## HfIn2Al in I-4m2
AM05 results
remark: without LO-TO splitting
highest phonon wavenumber at q = 0 (without LO–TO splitting): 228 cm⁻¹

## NH<sub>4</sub>At in #44
DFT (r2SCAN) results
remark: without LO-TO splitting
highest phonon wavenumber at q = 0 (without LO–TO splitting): 3417 cm⁻¹

## La<sub>3</sub>PS<sub>2</sub> in #71
DFT (r2SCAN) results
remark: without LO-TO splitting
highest phonon wavenumber at q = 0 (without LO–TO splitting): 268 cm⁻¹

## C<sub>2</sub>INO in #2, pressurized to 8 GPa
r2SCAN+D3(BJ) results
remark: without LO-TO splitting
highest phonon wavenumber at q = 0 (without LO–TO splitting): 2270 cm⁻¹

## ZrSSe in #11, (100) in-plane biaxial strain of -1.5%
r2SCAN+D3(BJ) results
remark: without LO-TO splitting
highest phonon wavenumber at q = 0 (without LO–TO splitting): 326 cm⁻¹

## BaAl2O4 in P6322, -1.5% uniaxial strain along [1-100]
B3LYP+SOC results
remark: without LO-TO splitting
highest phonon wavenumber at q = 0 (without LO–TO splitting): 953 cm⁻¹

## LiCo<sub>2</sub>IO<sub>6</sub> in #146
DFT (r2SCAN) results
remark: without LO-TO splitting
highest phonon wavenumber at q = 0 (without LO–TO splitting): 650 cm⁻¹

## AuPS<sub>2</sub> in #6, (100) in-plane biaxial strain of +1%
rVV10 results
remark: without LO-TO splitting
highest phonon wavenumber at q = 0 (without LO–TO splitting): 548 cm⁻¹

## TiSnS<sub>2</sub>Se<sub>2</sub> in #6
rVV10 results
remark: without LO-TO splitting
highest phonon wavenumber at q = 0 (without LO–TO splitting): 321 cm⁻¹

## LaSe<sub>2</sub> (lanthanum diselenide) in #12
DFT (r2SCAN) results
remark: without LO-TO splitting
highest phonon wavenumber at q = 0 (without LO–TO splitting): 226 cm⁻¹

## Zr<sub>2</sub>SnPtSe<sub>8</sub> in #156
rVV10 results
remark: without LO-TO splitting
highest phonon wavenumber at q = 0 (without LO–TO splitting): 242 cm⁻¹

## SrCaSi in #216
DFT (LDA) results
remark: without LO-TO splitting
highest phonon wavenumber at q = 0 (without LO–TO splitting): 206 cm⁻¹

## In2Ga2N3As in Pmm2, on the lattice of In2Al2N3As
PET-OMat-S (machine-learned potential) results
remark: without LO-TO splitting
highest phonon wavenumber at q = 0 (without LO–TO splitting): 558 cm⁻¹

## ZrTiAs<sub>2</sub> in #164
DFT-PBEsol results
remark: without LO-TO splitting
highest phonon wavenumber at q = 0 (without LO–TO splitting): 256 cm⁻¹

## MgTiN2 in I41/amd, on the lattice of MgTaN2
DFT-PBEsol results
remark: without LO-TO splitting
highest phonon wavenumber at q = 0 (without LO–TO splitting): 556 cm⁻¹

## NO<sub>2</sub> (nitrogen(IV) oxide) in #204, pressurized to 3 GPa
r2SCAN+D3(BJ) results
remark: without LO-TO splitting
highest phonon wavenumber at q = 0 (without LO–TO splitting): 1815 cm⁻¹
expt.: NO2 (Im-3) at ambient pressure: highest zone-centre phonon = 1724 cm⁻¹ (Raman)